Calculated properties

Task: estimate the r2SCAN meta-GGA result for alpha-NaCoO2.
Answer: formation energy -1.63 eV per atom

Task: estimate the GGA-PBEsol result for HfSiO4 (space group P-4m2).
Answer: formation energy -2.77 eV per atom
When HfSiO4 (I41/amd) is measured, the formation enthalpy is -2050 kJ/mol (powder, 298 K, drop solution calorimetry).

Task: estimate the MACE-MPA-0 (machine-learned potential) result for SrZnGe2O6 (space group R-3).
Answer: formation energy -2.04 eV per atom

Task: estimate the TPSS result for HfTiCSi (space group R3m) (remark: doubtful: it includes the strain energy of another functional's geometry).
Answer: formation energy -0.77 eV per atom

Q: What does rVV10 give for Pb2In2S3Po2 (space group P-3m1)?
A: The formation energy is -0.41 eV per atom.

Task: estimate the PET-OMat-S (machine-learned potential) result for Nb5VCoCu (space group Pmm2).
Answer: formation energy 0.05 eV per atom

Task: estimate the GAM result for YAg2Al2 (space group I4/mmm) (remark: doubtful: it relaxed to a cell whose proportions differ from the given one's by over 8%).
Answer: formation energy 0.11 eV per atom

Task: estimate the r2SCAN meta-GGA result for Ag2HgPbSe4 (space group Pmn21).
Answer: formation energy -0.20 eV per atom

Task: estimate the GGA-PBEsol result for TaV3B4 (space group P-1).
Answer: formation energy -0.84 eV per atom

Task: estimate the WC result for LuMoN3 (space group Ama2).
Answer: formation energy -1.21 eV per atom

Task: estimate the HSE06 hybrid DFT result for SrLa2SnO6 (space group R-3).
Answer: formation energy -2.89 eV per atom

Q: What does PET-OMat-S (machine-learned potential) give for YInAl2N4 (space group C2/m)?
A: The formation energy is -0.86 eV per atom.

Task: estimate the r2SCAN meta-GGA result for Fe9Al2Ga (space group C2/m) (C2/m order) (remark: doubtful: it includes the strain energy of another functional's geometry).
Answer: formation energy -0.10 eV per atom

Q: What does r2SCAN+rVV10 give for ZrTiSnS6 (space group P3m1)?
A: The formation energy is -1.32 eV per atom.

Q: What does revTPSS give for PdGeS2Se (space group C2/m) (remark: doubtful: it includes the strain energy of another functional's geometry)?
A: The formation energy is -0.29 eV per atom.

Q: What does r2SCAN meta-GGA give for CuOI (space group Pna2_1) (remark: doubtful: it includes the strain energy of another functional's geometry)?
A: The formation energy is -0.41 eV per atom.

Q: What does GGA-PBEsol give for Y4TiN5 (space group I4/m)?
A: The formation energy is -1.81 eV per atom.

Q: What does DFT-LDA give for Cd2Sn3ZnO6 (space group P4mm) (remark: doubtful: it includes the strain energy of another functional's geometry)?
A: The formation energy is -1.40 eV per atom.

Q: What does r2SCAN+SOC give for Ru7In3 (space group C2/m) (remark: doubtful: it includes the strain energy of another functional's geometry)?
A: The formation energy is 0.26 eV per atom.

Task: estimate the WC result for ScAg3As2O8 (space group C2/m) (remark: doubtful: it includes the strain energy of another functional's geometry).
Answer: formation energy -1.26 eV per atom

Task: estimate the GGA-PBEsol result for SrPS4 (space group P-1).
Answer: formation energy -0.93 eV per atom

Task: estimate the GGA-PBEsol result for ScAlPAs (space group I41md).
Answer: formation energy -0.78 eV per atom

Q: What does SevenNet-0+D3(BJ) (machine-learned potential) give for Pb2AlTaO6 (space group Fm-3m)?
A: The formation energy is -2.31 eV per atom.

Task: estimate the GGA-PBEsol result for Rb4CuAgP2 (space group C2/m) (C2/m order with 33% unlike pairs).
Answer: formation energy -0.29 eV per atom